Calculated properties

* akimotoite (magnesium metasilicate), Ru incorporated on the Si sublattice (Ru_Si), 1 in 14: DD-r²SCANH (remark: doubtful) theoretical widest DOS gap near the Fermi level EF 4.703 eV [expt.: undoped MgSiO3 (enstatite, Pbca): band gap 8.8 eV (300 K, normal-incidence specular reflectance)]
* Sc2In3AlN6 (P2/m): DFT-HSE06 theoretical widest DOS gap near the Fermi level EF 2.054 eV, theoretical E_gap (HOMO-LUMO) 2.054 eV
* GaAl2P2Sb (I-4m2), Sn substituting for Al, 1 in 10: DFT-PBEsol theoretical widest DOS gap near the Fermi level EF 0.813 eV, theoretical E_gap (HOMO-LUMO) 0.000 eV
* AsSe2 (C2/m): PBEsol0 theoretical widest DOS gap near the Fermi level EF 1.568 eV, theoretical E_gap (HOMO-LUMO) 1.568 eV
* Hf1 O6 Pt1 Sr2 (C2/m): DFT (LDA) theoretical widest DOS gap near the Fermi level EF 1.656 eV, theoretical E_gap (HOMO-LUMO) 1.656 eV
* Hg1 Se1 Te2 Zn2 (Pm), neutral Te monovacancy (V_Te) (site 2 of 4), 24-atom cell: r²SCANh theoretical widest DOS gap near the Fermi level EF 1.400 eV, theoretical E_gap (HOMO-LUMO) 1.400 eV
* Ca1 In2 O6 Ti1 (R3), neutral Ca monovacancy (V_Ca), 40-atom cell: DFT-HSE06 theoretical widest DOS gap near the Fermi level EF 2.836 eV, theoretical E_gap (HOMO-LUMO) 0.571 eV, total spin moment per cell 2 μ_B, maximum local spin moment 0.396 μ_B
* cadmium metastannate (R32): rSCAN theoretical widest DOS gap near the Fermi level EF 1.067 eV, theoretical E_gap (HOMO-LUMO) 1.067 eV [expt.: CdSnO3 (Pnma): band gap 3.0 eV (powder)]